First-principles data

Task: estimate the DFT-PBEsol result for orthorhombic CdPtSn₂O₆ (Cmmm, no. 65) (+0.75% uniaxial strain along [001]).
Answer: atomic volume 12.6 Å3/atom

Q: What does DFT-PBEsol give for Sc2CuAgSn2S6 (Cm) (+1% uniaxial strain along [100])?
A: The atomic volume is 20.5 Å3/atom.

Task: estimate the DFT-r2SCAN result for rhombohedral Zn₃Al₅ (R3̄m, no. 166).
Answer: atomic volume 15.5 Å3/atom

Task: estimate the DFT-PBEsol result for tetragonal ordered LaW₂Si₀.₅Ge₁.₅C (I4mm, no. 107) (-1.6% uniaxial strain along [110]).
Answer: atomic volume 16.3 Å3/atom

Task: estimate the HSE03 result for tetragonal HfV₂O₄ (I4₁/amd, no. 141).
Answer: atomic volume 10.4 Å3/atom

Q: What does DFT-r2SCAN give for monoclinic ordered K₀.₅Na₀.₅H₂N (Pm, no. 6)?
A: The atomic volume is 12.2 Å3/atom.

Q: What does DFT-PBEsol give for GaAl5N5As (Cm)?
A: The atomic volume is 12.1 Å3/atom.

Q: What does HSEsol give for tetragonal MoRh₃Ga₂ (P4/mmm, no. 123)?
A: The atomic volume is 13.4 Å3/atom.

Q: What does PET-OMat-S (machine-learned potential) give for cubic Mo₆RhAg (Pm3̄, no. 200)?
A: The atomic volume is 15.7 Å3/atom.

Q: What does DFT-r2SCAN give for Au2Cu2SnIn (I4mm)?
A: The atomic volume is 17.9 Å3/atom.

In the lab, unstrained NbIr (P4/mmm) shows a volume of 15.65 Å³/atom (diffraction).
Q: What does DFT-PBEsol give for tetragonal NbIr (P4/mmm, no. 123) (+1.6% biaxial strain in the (110) plane)?
A: The atomic volume is 15.7 Å3/atom.

Task: estimate the rVV10 result for orthorhombic HRhS₂ (Pmn2₁, no. 31) (+1% biaxial strain in the (010) plane).
Answer: atomic volume 16.4 Å3/atom

Task: estimate the r2SCAN+rVV10 result for PdNi3Si4 (Amm2).
Answer: atomic volume 12.0 Å3/atom

Task: estimate the DFT-HSE06 result for tetragonal LaYH₄ (P4/mmm, no. 123) (1 + 1 superlattice).
Answer: atomic volume 13.3 Å3/atom

Experiment gives TaGe2 (P6222) a volume of 15.79 Å³/atom (diffraction).
Q: What does optB88-vdW give for tetragonal tantalum digermanide (I4/mmm, no. 139)?
A: The atomic volume is 17.0 Å3/atom.

Task: estimate the DFT-PBEsol result for rhombohedral Sr₄Te₃ (R3̄m, no. 166) (at 1 GPa).
Answer: atomic volume 38.2 Å3/atom

Experimentally, YGa (Cmcm) has a volume of 23.79 Å³/atom (diffraction).
Q: What does DFT-HSE06 give for YGa (Cmcm)?
A: The atomic volume is 24.1 Å3/atom.

Q: What does DFT-HSE06 give for orthorhombic ordered Ga₀.₇₅Al₀.₂₅As₀.₅Sb₀.₅ (Pmm2, no. 25) (+1.6% biaxial strain in the (100) plane)?
A: The atomic volume is 26.5 Å3/atom.

In the lab, unstrained KTaO3 (Pm-3m) shows a volume of 12.69 Å³/atom (298 K, diffraction).
Task: estimate the DFT-PBEsol result for cubic potassium tantalum oxide (Pm3̄m, no. 221) (+1.5% uniaxial strain along [110]).
Answer: atomic volume 12.8 Å3/atom

Q: What does PBEsol+D3(BJ) give for orthorhombic InGaTeS₂ (Cmc2₁, no. 36)?
A: The atomic volume is 23.6 Å3/atom.

Task: estimate the HSE06+D3(BJ) result for trigonal ZrSn₂S₃Se₃ (P3m1, no. 156) (-1% biaxial strain in the (0001) plane).
Answer: atomic volume 22.8 Å3/atom

Q: What does DFT-HSE06 give for monoclinic ordered In₀.₂₅Al₀.₂₅Ga₀.₅As (Cm, no. 8)?
A: The atomic volume is 24.2 Å3/atom.

Q: What does rVV10 give for trigonal ZrSn₂Se₄Te₂ (P3m1, no. 156)?
A: The atomic volume is 28.7 Å3/atom.

Q: What does DFT-r2SCAN give for hexagonal Mg₄IrRhSn₂ (P6̄m2, no. 187)?
A: The atomic volume is 19.2 Å3/atom.

Experimentally, V (Im-3m) has a volume of 13.83 Å³/atom (298 K, diffraction).
Q: What does DFT-r2SCAN give for hcp vanadium metal (P6₃/mmc, no. 194)?
A: The atomic volume is 13.7 Å3/atom.

Q: What does DFT-PBEsol give for tetragonal CoIr₂NiSi₂ (I4̄, no. 82)?
A: The atomic volume is 13.4 Å3/atom.

Task: estimate the r2SCAN+SOC result for orthorhombic KInS (Pnma, no. 62).
Answer: atomic volume 27.4 Å3/atom

Task: estimate the DFT-PBEsol result for Hf3V3C2N4 (P3m1).
Answer: atomic volume 10.1 Å3/atom

Task: estimate the r2SCANh+SOC result for monoclinic ordered Hf₀.₅Zr₀.₅GeO₄ (Cm, no. 8) (at 15 GPa).
Answer: atomic volume 11.3 Å3/atom

Task: estimate the mBEEF result for monoclinic ordered Ga₀.₅Al₀.₅As₀.₇₅Sb₀.₂₅ (C2, no. 5) (-1% biaxial strain in the (001) plane).
Answer: atomic volume 24.0 Å3/atom

Task: estimate the DFT-r2SCAN result for tetragonal Zr₂Sn (I4/mcm, no. 140).
Answer: atomic volume 22.9 Å3/atom

Task: estimate the vdW-DF result for cubic Fe₂NiPb (F4̄3m, no. 216).
Answer: atomic volume 15.7 Å3/atom